Computed values

MS1 predicts that KCuH2 (space group C2/m) has an atomic volume of 16.0 Å³/atom.
rMS-RPBEl gives LaCu2BiO2Se2 (space group P4mm) (+1% biaxial strain in the (100) plane) an atomic volume of 18.1 Å³/atom.
r2SCAN gives Cd4ZnSeTe4 (space group I-4m2) ((001) biaxial strain, ε = -1.5%) a strain energy of 2.103 meV atom⁻¹ and a ⟨σ∥⟩ (tension positive) of -0.703 GPa.
Experimentally, AlN (F-43m) has a smallest direct gap of 5.93 eV (film, spectroscopic ellipsometry). r2SCAN predicts that AlN (space group Fm-3m) (at 5 GPa) has a theoretical minimum direct band gap of 6.887 eV.
HSE06 gives Ti2GeN (space group R-3m) (remark: without LO-TO splitting) a highest optical phonon frequency at Γ of 623 1/cm.
HISS+SOC predicts that WCu4Al (space group Cmmm) has a theoretical band gap of 0.00 eV.
mBEEF gives MgCd5S4Te2 (space group Cm) a conduction-band effective mass of 0.17 mₑ.
r2SCAN gives Ti2Sn (space group P6_3/mmc) ((0001) biaxial strain, ε = +3%) a min. optical phonon freq. at Γ (imag. as negative) of 90.91 1/cm.
PBEsol gives MgZnSeS (space group P1) ((001) biaxial strain, ε = -1.2%) a strain energy of 1.727 meV atom⁻¹ and a ⟨σ∥⟩ (tension positive) of -1.038 GPa.
HSE06 predicts that NbWS2Te2 (space group P-6m2) has a theoretical band gap of 0.00 eV.
PBEsol+SOC predicts that MgHfCoGa (space group F-43m) has an electronic density of states near the Fermi level (within about 0.2 eV) of 0.620 states/eV per atom.
MACE-MPA-0 (machine-learned potential) predicts that TiPtZn (space group P-3m1) has an atomic volume of 15.5 Å³/atom.